Computed values

P (phosphorus) (Cmce), under an applied pressure of 0.5 GPa | optB86b-vdW | N(E) within ~0.2 eV of E_F: 0.032 states/eV per atom
ZrTiSi4 (Pmmn), +2% biaxial strain in the (010) plane | PBE | N(E) within ~0.4 eV of E_F: 0.290 states/eV per atom | elastic strain energy: 9.085 meV/atom | half-trace of the in-plane stress tensor (compression negative): 4.530 GPa
Ba2TiMoO6 (P4/mmm), uniaxial ε_[110] = -3.6%, ε_⊥ = 0 | PBEsol | N(E) within ~0.2 eV of E_F: 0.227 states/eV per atom | longitudinal stress in uniaxial tension (+) or compression (−): -13.73 GPa
Y3In3AlGaN8 (Cm), +2.4% uniaxial strain along [001], other dimensions held | LDA | CBM effective mass: 0.17 m₀
Sc2Ti2O7 (C2/m), +1.5% biaxial strain in the (010) plane | PBEsol | elastic strain energy: 3.699 meV/atom | half-trace of the in-plane stress tensor (compression negative): 3.199 GPa
TaNb3P4 (Pmm2) | PBE | minimum optical phonon frequency ω_min at the Γ point (imaginary modes negative): 77.67 cm-1
GaIn2B3Sb6 (P3m1) | PET-MAD-S 1.6 (machine-learned potential) (remark: without LO-TO splitting) | highest-frequency Γ mode without LO–TO splitting: 560 cm-1
PdMg3 (Pm-3m) | PBE | N(E) within ~0.2 eV of E_F: 0.329 states/eV per atom | average band velocity magnitude at E_F: 9.884 10⁵ m/s | G_Hill: 28.89 GPa | Young's modulus (Voigt–Reuss–Hill average): 74.99 GPa | C11: 77.30 GPa | C12: 54.04 GPa
η2-AlCu (C2/m), biaxially strained by +3% in the (001) plane | EAM (force field) | atomic volume: 14 Å³/atom [expt.: unstrained AlCu (C2/m): volume 14.03 Å³/atom (diffraction)]
In6AlAs4Sb3 (R3m), +1% biaxial strain in the (0001) plane | PBE | a-axis length: 4.518 angstrom | lattice parameter c: 76.27 angstrom | calculated density: 5.102 g/cc | average nearest-neighbor distance ⟨d_NN⟩: 2.703 angstrom | shortest As–neighbor distance in the first coordination shell: 2.673 angstrom | maximum first-shell As–neighbour separation r_max: 2.737 angstrom
SnCdSeTe (R3m) | r2SCAN+rVV10+SOC (remark: doubtful: it includes the strain energy of another functional's geometry) | E_form: -0.4 eV atom⁻¹
Mg2PbBiBr3 (P4/mmm) | PBE+D3 (remark: doubtful: it includes the strain energy of another functional's geometry) | E_form: -0.9 eV atom⁻¹
Li2NbBiO6 (R3), biaxially strained by +3.6% in the (0001) plane | TPSS | theoretical direct gap E_g,dir: 0.205 eV
ScLuO3 (P3m1), biaxially strained by +1.6% in the (0001) plane | GW (G0W0@PBE) (remark: doubtful) | theoretical direct gap E_g,dir: 4.506 eV
Fe3Co2Ni (P-3m1) | EAM (force field) | atomic volume: 11 Å³/atom
S (sulphur) (P3_221) | r²SCAN | theoretical direct gap E_g,dir: 2.714 eV
1T-hafnium diselenide (P-3m1) | vdW-DF2 | directionally averaged hole effective mass (harmonic mean): 0.618 m₀
Pb2Ge3C5 (C2) | PBEsol | CBM effective mass: 0.14 m₀
Mo2Se3Te, 2D sheet | Stillinger-Weber (force field) | mean 2D Young's modulus: 95.59 N/m
Ti2Ga2SnGe (P4mm), biaxially strained by -1.2% in the (001) plane | MACE-MPA-0 (machine-learned potential) | elastic strain energy: 2.470 meV/atom | half-trace of the in-plane stress tensor (compression negative): -1.873 GPa
AuAlO2 (R-3m) | PBE (remark: doubtful) | N(E) within ~0.2 eV of E_F: 0.058 states/eV per atom
BaPbSn2O6 (P4/mmm), under an applied pressure of 5 GPa | PBEsol | a-axis length: 4.066 angstrom | lattice parameter c: 8.123 angstrom | calculated density: 8.382 g/cc | average nearest-neighbor distance ⟨d_NN⟩: 2.195 angstrom | shortest Pb–neighbor distance in the first coordination shell: 2.857 angstrom | maximum first-shell Pb–neighbour separation r_max: 2.875 angstrom
W5GeSi9 (Fmm2), -2.4% uniaxial strain along [010] | PBE (remark: doubtful: the average over energy may be far from the value at the Fermi level itself, and can even change the other way) | N(E) within ~0.4 eV of E_F: 0.154 states/eV per atom
Al3B3N5P (P3m1) | PBE | directionally averaged hole effective mass (harmonic mean): 0.510 m₀
HgTe (mercuric telluride) (F-43m) | WC (remark: doubtful) | isotropic aggregate V_P: 2.756 km/s | v_t (polycrystal): 1.307 km/s | elastic-constant Debye temperature T_D: 134.3 K [expt.: longitudinal speed of sound 2.76 km/s (298 K), Debye temperature 147 K]
MnNiAg2 (P4/mmm), on the lattice of MnNiZn2 | PBEsol | N(E) within ~0.2 eV of E_F: 0.724 states/eV per atom | average band velocity magnitude at E_F: 3.878 10⁵ m/s | spin polarization near the Fermi level: -20.01 % | largest local spin magnetic moment μ_spin: 2.971 μB
PbSnO2Se (P4/mmm) | SevenNet-l3i5 (machine-learned potential) (remark: without LO-TO splitting) | highest-frequency Γ mode without LO–TO splitting: 496 cm-1
ReSSe (P-3m1), biaxially strained by +3% in the (0001) plane | r2SCAN+D3(BJ) | relative change in the (0001) interplanar spacing: -2.725 %
Sn3Ge7 (R3m), biaxially strained by +0.75% in the (0001) plane | PET-OMat-S (machine-learned potential) | atomic volume: 28 Å³/atom
Nb2SSe3 (P-6m2) | GFN1-xTB (tight binding) | N(E) within ~0.4 eV of E_F: 1.062 states/eV per atom
In3Al5N8 (P3m1), uniaxial strain ε = +1.5% along [0001] | PBEsol | directionally averaged hole effective mass (harmonic mean): 0.525 m₀ | elastic strain energy: 2.366 meV/atom | longitudinal stress in uniaxial tension (+) or compression (−): 4.262 GPa
Pt3Hg (Pm-3m), +1.6% biaxial strain in the (111) plane, other dimensions held | WC | N(E) within ~0.2 eV of E_F: 1.048 states/eV per atom | average band velocity magnitude at E_F: 3.669 10⁵ m/s